DFT results

compound & space group & case & theory & remark & result & lab value \\
\hline
wurtzite aluminum antimonide & - & +1.2% (0001) biaxial strain & GGA-PBE & - & E_strain 2.948 meV per atom; mean in-plane stress σ∥ (positive = tensile) 1.308 GPa & - \\
SrTiO₃ (strontium titanium oxide) & No. 38 & - & PBE+U & doubtful & average volume per atom 12.4 Å³ per atom & SrTiO3 (Pm-3m): volume 11.91 Å³/atom (diffraction) \\
Ga5AlP6 & P3m1 & +2.25% shear strain between [0001] and [1-100] & GFN1-xTB (tight binding) & - & E_strain 1.151 meV per atom; shear stress σs 0.741 GPa & - \\
AgCrP₂Se₆ & - & two-dimensional (2D) nanosheet, uniaxial strain εyy = +2.4%, y in-plane and ⊥ shortest lattice vector & GGA-PBEsol & - & electron affinity (EA) 4.52 eV & - \\
Y₆InAlN₈ & No. 12 & -0.75% uniaxial deformation along [100] & GGA-PBEsol & - & lattice parameter along the a axis 21.51 Å; lattice constant b 3.389 Å; unit cell dimension c 5.850 Å; calculated density 6.152 g/cm³; average nearest-neighbor distance ⟨dNN⟩ 2.321 Å; d_min(Al–first shell) 2.179 Å & - \\
GaAlPSb & No. 24 & - & GGA-PBE & without LO-TO splitting & highest phonon wavenumber at q = 0 (without LO–TO splitting) 369 1/cm & - \\
NbNiGe₂Si₂ & No. 5 & 20 GPa & GGA-PBE & - & electronic DOS in a window of about ±0.2 eV centered on the Fermi energy 0.623 states/eV per atom & - \\
TiSn2S3Se3 & - & sheet, +1% uniaxial strain along a shortest lattice vector, other dimensions held & HSE & - & calculated bandgap energy 0.87 eV & - \\
ordered Ge₀.₂Si₀.₈C & No. 82 & same cell size and shape as SnSi₄C₅ & PBE0@PBE & - & calculated lowest direct bandgap 3.607 eV & - \\
AgCuAl & No. 156 & - & GGA-PBE & - & average volume per atom 15.3 Å³ per atom & - \\
Sc₂AlGaO₆ & No. 146 & -1.2% (0001) biaxial strain & HSE & - & calculated lowest direct bandgap 6.827 eV & - \\
Hf₃GeSi₂N₈ & No. 6 & - & HSE06@PBE & - & calculated bandgap energy 3.18 eV & - \\